1. Bi₄LaLi₆Y in P2/m: DFT (PBE) length of lattice vector a 7.448 Å, length of lattice vector b 4.706 Å, lattice parameter c 8.122 Å, volumetric mass density 6.449 g/cm^3, mean nearest-neighbour distance 2.900 Å, lattice angle β of the conventional cell 90.17 deg
2. AsB₂Bi₂In in Cm: DFT (r2SCAN) volumetric mass density 7.763 g/cm^3, mean nearest-neighbour distance 2.290 Å, length of lattice vector a 13.79 Å, length of lattice vector b 3.600 Å, lattice parameter c 5.904 Å, lattice angle β of the conventional cell 113.3 deg
3. In₂LiRu in Fm3̄m: DFT (PBE) V/N 17.6 Å3/atom [observed: volume = 16.69 Å³/atom (diffraction)]
4. Ag₂BaNbSb₄ in P4mm: DFT (LDA) formation energy from the elements -0.23 eV/atom
5. GeS in Cmcm: rev-vdW-DF2 volumetric mass density 4.308 g/cm^3, mean nearest-neighbour distance 2.387 Å, length of lattice vector a 3.867 Å, length of lattice vector b 10.80 Å, lattice parameter c 3.866 Å, minimum pair distance r_min around Ge sites 2.387 Å [observed: GeS (amorphous): density = 3.31 g/cm³ (red-brown form, specific gravity)]
6. PbSn in R3̄m: DFT (r2SCAN) (remark: without LO-TO splitting) top zone-centre optical mode 72 cm⁻¹
7. Pt3Zn3Ge2 in Pm, -2.4% biaxial strain in the (001) plane: DFT (r2SCAN) (remark: doubtful: it relaxed to a cell whose proportions differ from the given one's by over 8%) V/N 15.9 Å3/atom
8. B₄NbTi₃ in Pm, -3.6% isotropic strain within the (010) plane: MACE-MPA-0 (machine-learned potential) V/N 10.3 Å3/atom
9. Sr2TiHfO6 in P4mm: MACE-MPA-0 (machine-learned potential) formation energy from the elements -3.40 eV/atom
10. N₅Sc₄Y in R3̄m, +1.6% isotropic strain within the (101̄0) plane: DFT (PBEsol) ΔE vs. the undeformed cell 7.946 meV atom⁻¹, avg. in-plane stress (+ = tension) 6.880 GPa
11. Li₄O₄Ti in Cmcm, uniaxial strain ∥ [001]: -0.5%: PET-OMat-S+D3(BJ) (machine-learned potential) V/N 9.7 Å3/atom
12. rock-salt LaN: DFT (r2SCAN) V/N 18.6 Å3/atom [observed: volume = 18.50 Å³/atom (diffraction)]
13. cubic BaTiO3 in Pm-3m, +3% uniaxial strain along [001]: DFT (PBEsol) m_e* 0.57 m_0 [observed: unstrained BaTiO3 (P4mm): electron mass = 6.5 m_e]
14. MoSi₆W₂ in C2/m: DFT (PBEsol) formation energy from the elements -0.49 eV/atom
15. Co₂HfSi₂ in I4/mmm, uniaxial strain ∥ [001]: +2.4%: DFT (LDA) V/N 12.8 Å3/atom
16. Al₃Co₂Mn₃ in P6̄m2: SevenNet-0 (machine-learned potential) bulk modulus B_0 104 GPa
17. CrO₄W in P4̄2₁m, +3% isotropic strain within the (110) plane: DFT (r2SCAN) magnetic moment per atom 0.00 μB/atom
18. C₂SiTaTi₂ in P6̄m2: DFT (r2SCAN) V/N 12.3 Å3/atom
19. AsGaInSb in Pmm2: DFT (PBEsol) length of lattice vector a 4.286 Å, length of lattice vector b 4.323 Å, lattice parameter c 6.131 Å, volumetric mass density 5.573 g/cm^3, mean nearest-neighbour distance 2.582 Å
20. CaCo2O4 in Pnma, -1% uniaxial strain along [100]: DFT (r2SCAN) ΔE vs. the undeformed cell 0.998 meV atom⁻¹, axial stress under uniaxial loading (tensile positive) -3.151 GPa
21. Ba₂MoO₆Zn in Fm3̄m, at 4 GPa: DFT (PBE) ε_∞ (isotropic average) 5.320, long-wavelength refractive index n_∞ averaged over polarisation directions 2.307, refractive index difference n_e − n_o 0.000
22. GePb in F4̄3m, at 4.5 GPa: DFT (PBE) calculated band gap 0.00 eV
23. MoTaW₆ in P2/m, +1% isotropic strain within the (001) plane: PBE+SOC density of states within about 0.2 eV of the Fermi energy 0.435 states/eV per atom
24. AlInN₄Sc₂ in Imma, at 6 GPa: PET-OMat-S (machine-learned potential) V/N 10.9 Å3/atom
25. O₆Pb₂SnTi in P2₁/c: DFT (PBEsol) minimum pair distance r_min around Pb sites 2.533 Å
26. HfNbO₆Pb₂ in P4/mmm: DFT (LDA) V/N 13.2 Å3/atom
27. Ge₅Si₃ in Pmm2: PET-OMat-S (machine-learned potential) (remark: without LO-TO splitting) top zone-centre optical mode 449 cm⁻¹
28. LuAl3O6 in R3: DFT (PBEsol) harmonic average of the effective mass of holes over crystal directions 2.406 m_0
29. Al₅As₆In in P3m1: DFT (PBEsol) V/N 23.7 Å3/atom
30. cubic Ag2O in Pn-3m, +1.5% uniaxial strain along [110]: PET-MAD-S 1.6 (machine-learned potential) minimum optical phonon frequency ω_min at the Γ point (imaginary modes negative) 38.82 cm⁻¹
31. O₄TiV in P2₁/c, uniaxial strain ∥ [100]: -1.6%: DFT (PBE) V/N 10.3 Å3/atom
32. CdCu₂O₄Sn in P3̄m1, at 16 GPa: PBE+U+D3(BJ) density of states within about 0.2 eV of the Fermi energy 0.470 states/eV per atom, largest local spin magnetic moment μ_spin 0.003 Bohr magnetons